Simulation summary

Ge3Si (P3m1), -0.5% uniaxial strain along [0001] by Tersoff (force field) => lowest q = 0 optical phonon frequency ν_opt (minus sign if imaginary) 118.8 cm^-1
ordered Ga₀.₄Al₀.₆Sb (Cm), (001) in-plane biaxial strain of -3% by DFT-PBE => hole effective mass m_h* harmonically averaged over directions 0.115 m0, strain energy 16.23 meV per atom, mean in-plane stress σ_∥ (positive = tensile) -2.930 GPa
ordered In₀.₆Ga₀.₄As₀.₂Sb₀.₈ (R3m), (0001) in-plane biaxial strain of -0.8% by vdW-DF-cx => density of states within about 0.2 eV of the Fermi energy 0.068 states/eV per atom, strain energy 1.157 meV per atom, mean in-plane stress σ_∥ (positive = tensile) -0.735 GPa
Sn₂CS₂ (I4/mmm) by r²SCAN+rVV10 => density of states within about 0.2 eV of the Fermi energy 0.262 states/eV per atom
ordered Sn₀.₅Ge₀.₅Se (Pmc2₁), (001) in-plane biaxial strain of -0.5% by rSCAN => calculated smallest direct gap 1.107 eV
Hf₃Co₄Ni₂Si₆ (F222), +1% (001) biaxial strain, out-of-plane dimension fixed by revTPSS => density of states within about 0.4 eV of the Fermi energy 0.625 states/eV per atom
Sn (Fm-3m) by SCAN => calculated E_g 0.00 eV [measured: Sn (α (gray tin), Fd-3m): band gap 0.0 eV (zero-gap)]
TaMoTe₄, atomically thin sheet by DFT-PBEsol => electron work function 5.00 eV
Bi2Te3 (R-3m) by PBE+D3 => volume 34.3 Å³ per atom [measured: volume 33.95 Å³/atom (diffraction)]
FePtNi₂ (Pmm2) by EAM (force field) => isotropic shear modulus μ (Hill approximation) 55.08 GPa, VRH-averaged elastic modulus E 150.0 GPa, Poisson's ratio from the Hill-averaged bulk and shear moduli 0.362, longitudinal sound speed in the polycrystalline material 4.409 km s⁻¹, polycrystalline transverse sound velocity 2.052 km s⁻¹, elastic-constant Debye temperature T_D 303.1 K
ordered MoS₀.₅Se₁.₅, atomically thin sheet by r²SCAN+rVV10 (remark: doubtful) => ionization energy 5.86 eV
Sr₃CuCrO₆ (C2/c) by PBE+U => highest spin moment of any atom 2.890 μB